## PdHg (P213)
rev-vdW-DF2 results
N(E) within ~0.2 eV of EF: 0.432 states/eV per atom

## Ni3Cu3Sn2 (Pm)
DFT-r2SCAN results
average distance from the Cu site to its first coordination shell: 2.752 Å

## Ga2AlN3 (Imm2)
HSE06@PBE results
computed Eg^dir: 3.801 eV
lab value: Ga2AlN3 (alloy, P63mc): band gap 4.09 eV (film, photoluminescence peak)

## Y2InN3 (P-3m1)
DFT-PBEsol results
remark: doubtful
reciprocal of the direction-averaged inverse hole effective mass: 0.559 m_e

## Hf4CoIr3Sb4 (P-43m)
mBJ results
computed Eg^dir: 1.256 eV

## ScSi2NbO8 (I-4m2), (110) in-plane biaxial strain of -1.2%
DFT-r2SCAN results
reciprocal of the direction-averaged inverse hole effective mass: 2.346 m_e
E_strain: 3.699 meV per atom
⟨σ∥⟩ (tension positive): -4.454 GPa

## Ta3SeI7 (P63mc)
PET-MAD-S 1.6+D3(BJ) (machine-learned potential) results
remark: without LO-TO splitting
highest-frequency Γ mode without LO–TO splitting: 279 cm⁻¹

## GaInO3 (R3m)
DFT-PBEsol results
ΔHf: -1.51 eV atom⁻¹

## HfZrTiN3 (P3m1), uniaxial strain ∥ [0001]: -1%
rev-vdW-DF2 results
computed band-gap energy: 0.00 eV

## CsCl-type PdMg (Pm-3m)
SevenNet-l3i5 (machine-learned potential) results
average volume per atom: 16.2 Å3/atom
lab value: volume 15.19 Å³/atom (diffraction)

## CdZrO3 (R3c), (10-10) in-plane biaxial strain of +1%
AM05 results
me*: 0.41 m_e

## InAlO3 (Cm)
MACE-MPA-0 (machine-learned potential) results
remark: without LO-TO splitting
highest-frequency Γ mode without LO–TO splitting: 690 cm⁻¹

## YBiH2O4 (Pm)
DFT-PBEsol results
computed band-gap energy: 2.62 eV

## SiGe (R3)
Tersoff (force field) results
K0: 86 GPa

## Mg2SnGeO6 (R3)
DFT-r2SCAN results
reciprocal of the direction-averaged inverse hole effective mass: 2.049 m_e

## GaIn2BN4 (Cm), at 6 GPa
DFT-PBE results
unit-cell parameter a: 11.85 Å
b lattice parameter: 3.242 Å
lattice parameter c: 5.500 Å
mass per unit volume: 6.412 g/cm3
average distance from each atom to its closest neighbor: 1.793 Å
shortest N–neighbor distance in the first coordination shell: 1.499 Å

## MoCrO6 (Amm2)
optB88-vdW results
reciprocal of the direction-averaged inverse hole effective mass: 1.523 m_e

## CdMn2ZnTe4 (Pm)
MACE-MPA-0 (machine-learned potential) results
softest optical mode frequency at q = 0 (negative if unstable): 28.60 cm⁻¹

## antifluorite Mg2Sn (Fm-3m), at 2 GPa
CHGNet 0.3.0 (machine-learned potential) results
softest optical mode frequency at q = 0 (negative if unstable): 180.5 cm⁻¹

## Bi-I
revPBE results
computed band-gap energy: 0.00 eV
lab value: smallest direct gap 0.01 eV (0 K, L-point gap of a semimetal, indirect band overlap)

## LuScO2Br2 (P4mm)
SevenNet-l3i5+D3(BJ) (machine-learned potential) results
ΔHf: -3.00 eV atom⁻¹

## SrHfO3 (P4mm)
GW (G0W0@LDA) results
computed Eg^dir: 6.164 eV
lab value: SrHfO3 (Pnma): band gap 6.1 eV (film, spectroscopic ellipsometry)

## Nb2Se5 (I4/mmm), P = 4 GPa
optB86b-vdW results
N(E) within ~0.2 eV of EF: 0.475 states/eV per atom

## InGaTe3 (R32)
DFT-PBEsol results
remark: doubtful
N(E) within ~0.2 eV of EF: 0.104 states/eV per atom

## LaYCr2O6 (R3), P = 5 GPa
DFT-PBE results
average volume per atom: 11.3 Å3/atom

## Ba2SrTi3O9 (P3m1)
DFT-PBE results
θD from elastic constants: 390.4 K

## ScInGaAlO6 (R3), (0001) in-plane biaxial strain of +1.5%
DFT-PBEsol results
unit-cell parameter a: 5.246 Å
lattice parameter c: 13.58 Å
mass per unit volume: 5.426 g/cm3
average distance from each atom to its closest neighbor: 1.979 Å
shortest In–neighbor distance in the first coordination shell: 2.097 Å
longest In–X distance (X = first-shell neighbor): 2.308 Å

## PbSrZr2O6 (Cmmm)
SevenNet-0+D3(BJ) (machine-learned potential) results
softest optical mode frequency at q = 0 (negative if unstable): -90.32 cm⁻¹

## 1T-SnSe2, (0001) in-plane biaxial strain of +2%
PET-OMat-S+D3(BJ) (machine-learned potential) results
average volume per atom: 25.4 Å3/atom
lab value: unstrained SnSe2 (P-3m1): volume 25.64 Å³/atom (diffraction)

## Si3C (P-4m2)
GFN1-xTB (tight binding) results
Hill-averaged shear modulus GH: 67.47 GPa
E_VRH: 172.3 GPa
elastic constant C11: 222.1 GPa
elastic constant C12: 73.06 GPa
elastic constant C13: 94.65 GPa
elastic constant C33: 192.4 GPa

## Ru4Ge3Si (R3)
DFT-PBEsol results
remark: doubtful: it includes the strain energy of another functional's geometry
ΔHf: -0.40 eV atom⁻¹

## In4GaP4As (Imm2)
GFN1-xTB (tight binding) results
Hill-averaged shear modulus GH: 24.49 GPa
E_VRH: 65.45 GPa
ν_VRH: 0.336
empirically estimated Vickers hardness: 3.698 GPa
polycrystalline longitudinal sound velocity: 4.601 km/s
shear sound speed (polycrystalline): 2.285 km/s